Simulation summary

fluorite CaF2, under biaxial strain of -3% in the (001) plane, other dimensions fixed
functional: hybrid DFT (HSE06)
calculated direct band gap: 10.07 eV
experiment: unstrained CaF2 (Fm-3m): smallest direct gap = 12.1 eV (far-UV reflectance)